Computed values

- trigonal MgZn2O3 (space group P3m1), at 6 GPa: GW (G0W0@PBE) calculated lowest direct bandgap 2.769 eV; vs measured: MgZn2O3 (alloy, P63mc): band gap 3.99 eV (film, optical transmission)
- monoclinic ZnWO4 (space group P2/c), -1% biaxial strain in the (100) plane: DFT-PBE E_strain 1.855 meV/atom, average in-plane stress (σ_xx + σ_yy)/2 (tensile > 0) -2.373 GPa
- trigonal SnPbSi (space group P3m1): PET-MAD-S 1.6 (machine-learned potential) K_0 44 GPa
- monoclinic MgCd2ZnSe4 (space group Cm): PET-OMat-S (machine-learned potential) Voigt–Reuss–Hill shear modulus 17.91 GPa, E_VRH 47.61 GPa, Poisson's ratio from the Hill-averaged bulk and shear moduli 0.329, longitudinal acoustic velocity (polycrystalline average) 3.844 km/s, transverse wave speed c_T in a polycrystalline solid 1.941 km/s, Debye temperature Θ_D from the average sound velocity 214.6 K
- orthorhombic Ge2Si (space group Pmn2_1): SevenNet-l3i5 (machine-learned potential) Voigt–Reuss–Hill shear modulus 35.42 GPa, E_VRH 91.59 GPa, Poisson's ratio from the Hill-averaged bulk and shear moduli 0.293, H_V (empirical estimate) 5.348 GPa, longitudinal acoustic velocity (polycrystalline average) 5.324 km/s, transverse wave speed c_T in a polycrystalline solid 2.881 km/s
- BP (space group P-6m2), +2% biaxial strain in the (0001) plane, other dimensions held: HSE06@PBE calculated lowest direct bandgap 1.321 eV; vs measured: BP (F-43m): smallest direct gap 4.25 eV (film, photo- and electroreflectance)
- trigonal YScInN3 (space group P3m1), -2% uniaxial strain along [0001]: PET-OMAD-S (machine-learned potential) E_strain 4.577 meV/atom, uniaxial stress (+ tensile, − compressive) -5.616 GPa
- monoclinic Li2LaBiS4 (space group C2/m): DFT-PBEsol calculated density 4.733 g cm⁻³, mean distance to the closest neighbouring atom 2.683 angstrom, unit-cell edge length a 12.48 angstrom, unit cell dimension b 4.011 angstrom, cell length c 6.986 angstrom, β (conventional cell) 100.4 degrees
- NiAs-type MnSe, +2% biaxial strain in the (0001) plane: DFT (r2SCAN) lowest zone-center optical phonon frequency (negative if imaginary) 82.12 cm-1
- trigonal Mg2STe (space group P3m1): DFT-PBE mean atomic volume 28 Å^3/atom
- monoclinic ZrSnSe4 (space group P2/m): PBE+D3(BJ) E_f -0.8 eV atom⁻¹
- monoclinic YSc2InN4 (space group P2/m): DFT-PBEsol mean atomic volume 12 Å^3/atom